Calculated properties

* LiGdCu2Sb2 in P-3m1: DFT-r2SCAN (remark: the magnetic order is undecided) largest local moment 7.06 μ_B, μ_0M 0.69 T, Fermi-level spin polarization magnitude 60 %, energy of the lowest non-ferromagnetic order relative to the ferromagnetic state 3 meV per magnetic atom
* CaCr4C4 in I4/m: r2SCAN+rVV10 largest local moment 0.71 μ_B, μ_0M 0.35 T, Fermi-level spin polarization magnitude 9 %, energy of the lowest non-ferromagnetic order relative to the ferromagnetic state 9 meV per magnetic atom
* Ag16Cd8PdSi7O32 in P1: DFT-r2SCAN (remark: the magnetic order is undecided) largest local moment 0.36 μ_B, μ_0M 0.03 T, energy of the lowest non-ferromagnetic order relative to the ferromagnetic state 0.0 meV per magnetic atom
* CeCu4Al8 in I4/mmm: r2SCAN+rVV10 largest local moment 0.89 μ_B, μ_0M 0.00 T, Fermi-level spin polarization magnitude 0.00 %, energy of the lowest non-ferromagnetic order relative to the ferromagnetic state -4 meV per magnetic atom
* LiMo2O4 in Imma: r2SCAN+U largest local moment 1.68 μ_B, μ_0M 0.00 T, energy of the lowest non-ferromagnetic order relative to the ferromagnetic state -104 meV per magnetic atom
* Ti6Pb2O in P-3m1: DFT-r2SCAN largest local moment 0.40 μ_B, μ_0M 0.00 T, Fermi-level spin polarization magnitude 0.00 %, energy of the lowest non-ferromagnetic order relative to the ferromagnetic state -4 meV per magnetic atom
* Hf2Fe7 in C2/m: DFT-r2SCAN largest local moment 2.71 μ_B, μ_0M 1.48 T, Fermi-level spin polarization magnitude 13 %, energy of the lowest non-ferromagnetic order relative to the ferromagnetic state 80 meV per magnetic atom
* NiTeO3 in Pnma: r2SCAN+U largest local moment 1.70 μ_B, μ_0M 0.00 T, energy of the lowest non-ferromagnetic order relative to the ferromagnetic state -23.9 meV per magnetic atom [experiment: ordered moment 1.88 μB (for Ni, along b, 2.5 K, neutron powder diffraction)]
* TiFeP in Pnma: DFT-r2SCAN largest local moment 2.06 μ_B, μ_0M 0.00 T, Fermi-level spin polarization magnitude 0.00 %, energy of the lowest non-ferromagnetic order relative to the ferromagnetic state -53 meV per magnetic atom
* Fe13Ge2 in C2/m: DFT-r2SCAN largest local moment 2.78 μ_B, μ_0M 2.18 T, Fermi-level spin polarization magnitude 28 %, energy of the lowest non-ferromagnetic order relative to the ferromagnetic state 80 meV per magnetic atom
* Eu7Er8YTe16 in R-3m: r2SCAN+rVV10 (remark: 4f moments left out; the magnetic order is undecided) largest local moment 6.90 μ_B, μ_0M 0.09 T, Fermi-level spin polarization magnitude 1 %, energy of the lowest non-ferromagnetic order relative to the ferromagnetic state -1 meV per magnetic atom
* Mn3FeGe2 in Amm2: DFT-r2SCAN largest local moment 3.61 μ_B, μ_0M 0.00 T, Fermi-level spin polarization magnitude 0.00 %, energy of the lowest non-ferromagnetic order relative to the ferromagnetic state -30 meV per magnetic atom